DFT results

TlBiTe2 in R-3m was studied in r²SCAN+rVV10, where its G-modulus equals 20 GPa and its elastic modulus equals 51 GPa. Within r²SCAN, Co5Pt7 in Cm is found to have a G-modulus of 86 GPa and an elastic modulus of 229 GPa. Within r²SCAN+rVV10, Ag3TeS in P-1 is found to have a G-modulus of 10 GPa and an elastic modulus of 27 GPa. Sr6YAl(BO3)6 in R-3 was studied in r²SCAN, where its G-modulus equals 50 GPa and its elastic modulus equals 128 GPa. Within r²SCAN, La4Ir6O19 in I23 is found to have a G-modulus of 63 GPa and an elastic modulus of 164 GPa. Pb7GeTe8 in Fm-3m was studied in r²SCAN+rVV10, where its G-modulus equals 29 GPa and its elastic modulus equals 72 GPa. Within r²SCAN+rVV10, K3TeCl in Pnma is found to have a G-modulus of 6 GPa and an elastic modulus of 15 GPa. Within r²SCAN+U, CrNbO4 in I4_1md is found to have a G-modulus of 107 GPa and an elastic modulus of 277 GPa. Measurements on CrNbO4 (alloy, P42/mnm) find a shear modulus of 100 GPa and a Young's modulus of 253 GPa. Within r²SCAN+rVV10, ordered Cs0.5Li0.5Br in P4/nmm is found to have a G-modulus of 8 GPa and an elastic modulus of 20 GPa. Within r²SCAN, ZrIrSb in F-43m is found to have a G-modulus of 77 GPa and an elastic modulus of 199 GPa. K3Au3As2 in R-3m was studied in r²SCAN+rVV10, where its G-modulus equals 11.9 GPa and its elastic modulus equals 31.5 GPa. Within r²SCAN+rVV10, La5SbTe5 in C2/m is found to have a G-modulus of 24.7 GPa and an elastic modulus of 63 GPa. Within r²SCAN, Ca2Al3Si in P6/mmm is found to have a G-modulus of 38 GPa and an elastic modulus of 90 GPa. Within r²SCAN, Sr3TeO4Br2 in Amm2 is found to have a G-modulus of 16 GPa and an elastic modulus of 41 GPa. NaNi3O5 in Pnma was studied in r²SCAN, where its G-modulus equals 68 GPa and its elastic modulus equals 175 GPa. YTaN2 in Pnma was studied in r²SCAN, where its G-modulus equals 155 GPa and its elastic modulus equals 380 GPa. Within r²SCAN, K6MgH8 in Fm-3m is found to have a G-modulus of 13 GPa and an elastic modulus of 30 GPa. Ca2IrGe2 in C2/m was studied in r²SCAN, where its G-modulus equals 47 GPa and its elastic modulus equals 116 GPa. Fe3Co3Si2 in R3m was studied in r²SCAN, where its G-modulus equals 126 GPa and its elastic modulus equals 321 GPa. D019 Ti3Ga in P6_3/mmc was studied in r²SCAN, where its G-modulus equals 59 GPa and its elastic modulus equals 154 GPa. Hf2Mn3Ni in R-3m was studied in r²SCAN, where its G-modulus equals 92 GPa and its elastic modulus equals 216 GPa. Within r²SCAN, MnCo3 in Fm-3m is found to have a G-modulus of 103 GPa and an elastic modulus of 260 GPa. Within r²SCAN, cubic perovskite SrCoO3 in Pm-3m is found to have a G-modulus of 74 GPa and an elastic modulus of 192 GPa. Within r²SCAN, KTlSe3 in P2_1/c is found to have a G-modulus of 6 GPa and an elastic modulus of 15 GPa. Within r²SCAN, BiMg2FeO6 in R3 is found to have a G-modulus of 83 GPa and an elastic modulus of 212 GPa. Within r²SCAN+U, Ga2VO4 in Imma is found to have a G-modulus of 83 GPa and an elastic modulus of 219 GPa. Ba2SiSe4 in P2_1/m was studied in r²SCAN+rVV10, where its G-modulus equals 17 GPa and its elastic modulus equals 43 GPa. Fe6Al5Ge in P2/m was studied in r²SCAN, where its G-modulus equals 76 GPa and its elastic modulus equals 190 GPa. Within r²SCAN, Hf3SiO8 in P-43m is found to have a G-modulus of 99 GPa and an elastic modulus of 263 GPa.